Computed values

We ran PBE on zinc-blende AlP (F-43m) and found that its shear modulus (Hill average) is 47.23 GPa, its Young's modulus (Hill average) is 119.1 GPa, its elastic constant C11 is 125.9 GPa, its elastic constant C12 is 61.35 GPa, its elastic constant C44 is 60.96 GPa and its highest zone-centre vibration of the computed cell is 426.5 cm⁻¹. When ordered Ge0.25Si0.75 (P-4m2, tetragonal) is calculated with PBEsol, the shear modulus (Hill average) is 59.24 GPa, the Young's modulus (Hill average) is 145.0 GPa, the elastic constant C11 is 174.7 GPa, the elastic constant C12 is 30.89 GPa and the elastic constant C13 is 57.71 GPa. We ran PET-OMAD-S (machine-learned potential) on HfWAlC (P-6m2, hexagonal) and found that its shear modulus (Hill average) is 106.4 GPa, its Young's modulus (Hill average) is 264.1 GPa, its elastic constant C11 is 298.0 GPa, its elastic constant C12 is 91.29 GPa, its elastic constant C13 is 117.6 GPa and its elastic constant C33 is 280.6 GPa. We ran PBEsol on Si2GeSn (P-4m2) (-1% biaxial strain in the (001) plane) and found that its shear modulus (Hill average) is 46.10 GPa, its Young's modulus (Hill average) is 114.4 GPa, its elastic constant C11 is 143.4 GPa, its elastic constant C12 is 26.06 GPa, its elastic constant C13 is 49.89 GPa and its elastic constant C33 is 123.9 GPa. When AgAlS2 (P3m1, trigonal) (uniaxial strain ε = +1.5% along [0001]) is calculated with PBEsol, the shear modulus (Hill average) is 37.11 GPa, the Young's modulus (Hill average) is 97.06 GPa, the elastic constant C11 is 136.1 GPa, the elastic constant C12 is 49.37 GPa and the elastic constant C13 is 51.42 GPa. We ran PET-OMAD-S (machine-learned potential) on IrCu (P-6m2, hexagonal) and found that its shear modulus (Hill average) is 96.61 GPa, its Young's modulus (Hill average) is 256.8 GPa, its elastic constant C11 is 439.7 GPa, its elastic constant C12 is 207.8 GPa, its elastic constant C13 is 147.7 GPa and its elastic constant C33 is 382.7 GPa. When BAl2P2As (I-4m2, tetragonal) is calculated with PET-OMat-S+D3(BJ) (machine-learned potential), the shear modulus (Hill average) is 52.46 GPa, the Young's modulus (Hill average) is 133.9 GPa, the elastic constant C11 is 176.3 GPa, the elastic constant C12 is 40.50 GPa, the elastic constant C13 is 72.11 GPa and the elastic constant C33 is 178.9 GPa. When ScAl2GaN4 (R-3m) is calculated with PET-OMat-S (machine-learned potential), the shear modulus (Hill average) is 147.2 GPa, the Young's modulus (Hill average) is 360.7 GPa, the elastic constant C11 is 454.8 GPa, the elastic constant C12 is 121.7 GPa, the elastic constant C13 is 79.04 GPa and the elastic constant C33 is 502.5 GPa. When CdTe is calculated with Stillinger-Weber (force field), the shear modulus (Hill average) is 15.33 GPa, the Young's modulus (Hill average) is 38.89 GPa, the elastic constant C11 is 44.46 GPa, the elastic constant C12 is 19.80 GPa, the elastic constant C44 is 17.73 GPa and the Poisson's ratio (Hill average) is 0.269. In the lab, it shows a shear modulus of 14.2 GPa, a Young's modulus of 38.1 GPa (literature aggregate value), a C11 of 53.3 GPa (single crystal, 293 K, ultrasonic), a C12 of 37.4 GPa (293 K), a C44 of 19.9 GPa (cubic, single crystal) and a Poisson's ratio of 0.41 (zincblende). We ran MACE-MPA-0 (machine-learned potential) on Ba2AlTaO6 (Fm-3m) and found that its shear modulus (Hill average) is 93.41 GPa, its Young's modulus (Hill average) is 234.6 GPa, its Poisson's ratio (Hill average) is 0.256, its longitudinal speed of sound in a polycrystal is 6.214 km/s, its transverse speed of sound in a polycrystal is 3.560 km/s and its elastic Debye temperature is 500.3 K. We ran PET-OMAD-S (machine-learned potential) on TaSi2C3 (I-4m2, tetragonal) and found that its shear modulus (Hill average) is 81.58 GPa, its Young's modulus (Hill average) is 216.3 GPa, its elastic constant C11 is 383.2 GPa, its elastic constant C12 is 77.82 GPa, its elastic constant C13 is 151.1 GPa and its elastic constant C33 is 335.8 GPa. When cubic BaF2 (Fm-3m) is calculated with PBEsol, the shear modulus (Hill average) is 25.63 GPa, the Young's modulus (Hill average) is 67.52 GPa, the elastic constant C11 is 94.99 GPa, the elastic constant C12 is 44.94 GPa and the elastic constant C44 is 26.04 GPa. When it is measured, the shear modulus is 25 GPa (cubic, polycrystal, 293 K), the Young's modulus is 66.03 GPa (surface modulus of uncoated optical substrate), the C11 is 91.99 GPa (single crystal, 298 K), the C12 is 42.82 GPa (cubic, single crystal, 195 K) and the C44 is 25.35 GPa (single crystal, 300 K). When alpha-NiS (P63/mmc) is calculated with MACE-MPA-0 (machine-learned potential), the shear modulus (Hill average) is 28.49 GPa, the Young's modulus (Hill average) is 79.83 GPa, the elastic constant C11 is 168.6 GPa, the elastic constant C12 is 113.8 GPa, the elastic constant C13 is 103.5 GPa and the elastic constant C33 is 245.9 GPa. We ran PBEsol on YSc3Sb4 (Pm-3m, cubic) and found that its shear modulus (Hill average) is 37.38 GPa, its Young's modulus (Hill average) is 94.98 GPa, its highest zone-centre vibration of the computed cell is 212.4 cm⁻¹, its energy of mixing from YSb and ScSb in the Fm-3m structure is 27.80 meV/atom, its Poisson's ratio (Hill average) is 0.270 and its longitudinal speed of sound in a polycrystal is 4.544 km/s. When PtAu (P4/mmm, tetragonal) is calculated with PET-MAD-S 1.6 (machine-learned potential) (remark: doubtful: it relaxed to a cell whose proportions differ from the given one's by over 8%), the shear modulus (Hill average) is 36.20 GPa, the Young's modulus (Hill average) is 101.5 GPa, the elastic constant C11 is 215.2 GPa, the elastic constant C12 is 150.5 GPa, the elastic constant C13 is 153.7 GPa and the elastic constant C33 is 200.6 GPa. When TaP (I41md) is calculated with PBEsol, the shear modulus (Hill average) is 132.1 GPa, the Young's modulus (Hill average) is 330.3 GPa, the elastic constant C11 is 392.6 GPa, the elastic constant C12 is 167.7 GPa, the elastic constant C13 is 138.8 GPa and the elastic constant C33 is 325.2 GPa. When delafossite YCuO2 (R-3m, rhombohedral) is calculated with PET-OMAD-S (machine-learned potential), the shear modulus (Hill average) is 54.25 GPa, the Young's modulus (Hill average) is 142.0 GPa, the elastic constant C11 is 195.4 GPa, the elastic constant C12 is 56.85 GPa, the elastic constant C13 is 89.05 GPa and the elastic constant C33 is 285.3 GPa. We ran PBEsol on Zn2STe (P3m1) and found that its shear modulus (Hill average) is 26.69 GPa, its Young's modulus (Hill average) is 69.81 GPa, its elastic constant C11 is 97.44 GPa, its elastic constant C12 is 43.68 GPa and its elastic constant C13 is 35.74 GPa. We ran PET-OMAD-S (machine-learned potential) on pyrite-type NiAs2 (Pa-3, cubic) and found that its shear modulus (Hill average) is 53.46 GPa, its Young's modulus (Hill average) is 140.0 GPa, its elastic constant C11 is 214.6 GPa, its elastic constant C12 is 76.23 GPa, its elastic constant C44 is 44.94 GPa and its Poisson's ratio (Hill average) is 0.309. When rock salt CsCl is calculated with LDA, the shear modulus (Hill average) is 7.53 GPa, the Young's modulus (Hill average) is 20.02 GPa, the elastic constant C11 is 47.33 GPa, the elastic constant C12 is 5.64 GPa and the elastic constant C44 is 3.18 GPa. As measured, CsCl (CsCl type, Pm-3m) has a shear modulus of 9.91 GPa (293 K, Hill average from single-crystal constants, ultrasonic pulse). As measured, CsCl (cubic, Pm-3m) has a Young's modulus of 25 GPa (polycrystal, 293 K). When RbO2 (I4/mmm, tetragonal) is calculated with PET-OMAD-S (machine-learned potential), the shear modulus (Hill average) is 7.13 GPa, the Young's modulus (Hill average) is 19.71 GPa, the elastic constant C11 is 36.41 GPa, the elastic constant C12 is 31.68 GPa, the elastic constant C13 is 8.70 GPa and the elastic constant C33 is 81.67 GPa. We ran PET-OMAD-S (machine-learned potential) on ordered LiI0.75Br0.25 (Pm-3m, cubic) and found that its shear modulus (Hill average) is 15.48 GPa, its Young's modulus (Hill average) is 37.89 GPa, its highest zone-centre vibration of the computed cell is 220.4 cm⁻¹, its Poisson's ratio (Hill average) is 0.224, its longitudinal speed of sound in a polycrystal is 3.232 km/s and its transverse speed of sound in a polycrystal is 1.928 km/s. When InGaAsP3 (P3m1, trigonal) is calculated with PET-OMAD-S (machine-learned potential), the shear modulus (Hill average) is 22.02 GPa, the Young's modulus (Hill average) is 59.08 GPa, the elastic constant C11 is 102.5 GPa, the elastic constant C12 is 66.62 GPa, the elastic constant C13 is 35.54 GPa and the elastic constant C33 is 87.93 GPa. When K2MgI4 (I4/mmm) is calculated with PET-MAD-S 1.6 (machine-learned potential), the shear modulus (Hill average) is 6.76 GPa, the Young's modulus (Hill average) is 17.52 GPa, the elastic constant C11 is 27.46 GPa, the elastic constant C12 is 5.30 GPa, the elastic constant C13 is 9.16 GPa and the elastic constant C33 is 26.42 GPa.